At the rVV10 level, AsSb2Se4 (R-3m) shows a cell volume per atom of 26.8 Å³/atom.

According to HSE06 hybrid DFT, Ta5Ag3 (Cmm2) has a cell volume per atom of 17.9 Å³/atom.

At the r2SCAN meta-GGA level, magnetite (Fe3O4) (Fd-3m) shows a cell volume per atom of 10.4 Å³/atom. In the lab, it shows a volume of 10.56 Å³/atom (diffraction).

At the DFT-LDA level, Co2NbPb (Fm-3m) shows a cell volume per atom of 14.2 Å³/atom.